DFT results

Formula	Space group	System	Functional	Result	observed
NbSiC$_2$	R3m	V$_\text{C}$[0] (next to 1 Nb and 3 Si), 28-atom supercell	LAK	density of states within about 0.4 eV of the Fermi energy 0.358 states/eV per atom	-
β-MnO$_2$	-	-	r2SCAN+rVV10	density of states within about 0.4 eV of the Fermi energy 0.040 states/eV per atom; maximum spin magnetic moment on a single atom 2.370 Bohr magnetons	ordered moment 2.34 μB (for Mn)
LaAgAl$_3$ intermetallic	I4mm	Sn$_\text{Al}$ (5-fold site), 1 out of 27	PBE+D3(BJ)	density of states within about 0.4 eV of the Fermi energy 0.310 states/eV per atom	-
nickel ruthenium silicide Ni$_3$RuSi$_8$	Pm$\bar{3}$m	-	PBE+rVV10L	density of states within about 0.4 eV of the Fermi energy 0.218 states/eV per atom	-